Computed values

TPSSh gives KHBr2 (R-3m) (-2.4% uniaxial strain along [1-100]) a calculated band gap of 5.58 eV.

MACE-MPA-0 (machine-learned potential) predicts that In6N2P3As (P3m1) has a lowest optical phonon frequency at Γ (imaginary shown as negative) of 27.60 cm-1.

r2SCAN gives In3P2As (P-3m1) (+1% uniaxial strain along [0001], other dimensions held) a ρ_ph(300 K) in the ab plane of 51.44 μΩ·cm, a phonon-induced electrical resistivity in the c direction at 300 K of 55.83 μΩ·cm, a λ_e-ph of 1.254 and an average distance an electron travels between collisions at 300 K of 2.513 nm.

PET-OMat-S (machine-learned potential) predicts that MoZn3 (Pm-3m) has a ΔE_f of -0.03 eV atom⁻¹.

Experimentally, unstrained TaC (Fm-3m) has a volume of 11.04 Å³/atom (diffraction). PBEsol gives rock-salt TaC (Fm-3m) (+3% uniaxial strain along [111]) a cell volume per atom of 11.1 A^3/atom.

r2SCAN gives SrNi2P2 (I4/mmm) a ρ_ph(300 K) in the ab plane of 24.30 μΩ·cm, a phonon-induced electrical resistivity in the c direction at 300 K of 64.19 μΩ·cm, a λ_e-ph of 0.612 and an average distance an electron travels between collisions at 300 K of 3.857 nm.

r2SCAN gives stannite Cu2HgSnSe4 (I-42m) (+1.5% uniaxial strain along [110], other dimensions held) a lowest optical phonon frequency at Γ (imaginary shown as negative) of 36.25 cm-1.

AM05 gives Mn3CuN (P-4m2) a net spin moment of 0.00 Bohr magnetons per atom.

HSE06 predicts that MgZnSi (F-43m) has a cell volume per atom of 18.9 A^3/atom.

PBEsol predicts that SiSSe (Cc) has a lowest optical phonon frequency at Γ (imaginary shown as negative) of 78.60 cm-1, an average κ_L at 300 K of 6.558 W/(m·K) and a directionally averaged lattice thermal conductivity at 300 K without isotope scattering of 6.787 W/(m·K).

As measured, Sr3Al2O6 (Pa-3) has a formation enthalpy of -844.79 kcal/mol (298 K). PBEsol gives Sr3Al2O6 (I4/mmm) a ΔE_f of -2.99 eV atom⁻¹.

optB88-vdW predicts that AuRhO2 (R-3m) has a ΔE_f of -0.73 eV atom⁻¹.

N12 gives Ca2Mg2PAsI2 (P2/m) a hole eff. mass (directional harmonic avg.) of 0.331 m_0.

PBEsol gives MgCd5S4TeSe (Cm) a conduction-band effective mass of 0.12 m_0.

When Be2Nb (cubic, Fd-3m) is measured, the band gap is 0 eV (a metal, no gap). HISS gives Be2Nb (P6/mmm) a calculated band gap of 0.00 eV.

HSE06 predicts that Pd2Cu3In3 (P-62m) has a calculated band gap of 0.00 eV.

r2SCAN gives Ca2InGaP2 (P4mm) (at 3 GPa) an electronic density of states near the Fermi level (within about 0.2 eV) of 0.236 states/eV per atom.

rSCAN gives ordered Sn0.375Ge0.625 (R3m) (remark: doubtful: it includes the strain energy of another functional's geometry) a ΔE_f of 0.09 eV atom⁻¹.

SOGGA gives ScPt2In (P4/mmm) (remark: without LO-TO splitting) a top zone-centre optical mode of 303 cm-1.

HSE06 gives ordered Ca0.25Sr0.75S (P4/mmm) a calculated minimum direct band gap of 3.432 eV.

HSE06 predicts that BeHgMg2S4 (R3m) has a lowest optical phonon frequency at Γ (imaginary shown as negative) of 32.77 cm-1.

vdW-DF-cx gives In3Cr2NiO6 (C2/m) (remark: not the ground state) a net spin moment of 0.59 Bohr magnetons per atom.

Measurements on BaTiO3 (P4mm) find a band gap of 3.3 eV (n-type). HSE06 gives orthorhombic BaTiO3 a calculated band gap of 3.75 eV.

HISS predicts that ordered Mg0.5Hg0.5Te (Pmn2_1) (at 1 GPa) has a cell volume per atom of 33.3 A^3/atom.